DFT results

According to DFT-PBEsol, ZrTiC (R3m) has a bulk modulus K of 134 GPa.
At the DFT-PBEsol level, In1 N3 Sc2 (I4̄m2) shows a VRH shear modulus G of 45.24 GPa, an E_VRH of 122.9 GPa, an elastic constant C11 of 230.6 GPa, an elastic constant C12 of 81.19 GPa and an elastic constant C13 of 127.0 GPa.
According to PET-OMat-S (machine-learned potential), Ni1 Ru1 Si2 (P4/mmm) (remark: without LO-TO splitting) has a highest Γ-point phonon frequency of 434 cm^-1.
At the PET-OMat-S (machine-learned potential) level, zinc-blende AlAs (F-43m) (at 1 GPa) shows an average volume per atom of 23.2 Å^3/atom. As measured, AlAs (F-43m) at ambient pressure has a volume of 22.67 Å³/atom (diffraction).
According to DFT-PBEsol, 2H-ZnS (8 GPa) has an a-axis length of 3.672 Å, a c of 6.050 Å, a ρ of 4.580 g/cm³, a ⟨d_NN⟩ of 2.255 Å, a minimum first-shell distance around S of 2.255 Å and a longest S–X distance (X = first-shell neighbor) of 2.256 Å. Measurements on ZnS (wurtzite 2H, P63mc) at ambient pressure find a density of 4.09 g/cm³ (X-ray density). Measurements on ZnS (wurtzite, P63mc) at ambient pressure find a = 3.823, c = 6.256 Å.
According to GFN1-xTB (tight binding), As1 Ga1 (+4.5% isotropic strain within the (001) plane) has an average volume per atom of 25.0 Å^3/atom. In experiments on unstrained As1 Ga1 (F-43m), the volume is 22.59 Å³/atom (diffraction).
According to DFT-PBEsol, Ru2 Si2 Y1 (I4/mmm) has a formation energy of -0.93 eV per atom.
At the DFT-r2SCAN level, cristobalite-type BAsO₄ (+1.5% isotropic strain within the (001) plane) shows an average volume per atom of 11.7 Å^3/atom. In experiments on unstrained BAsO4 (I-4), the volume is 11.26 Å³/atom (diffraction).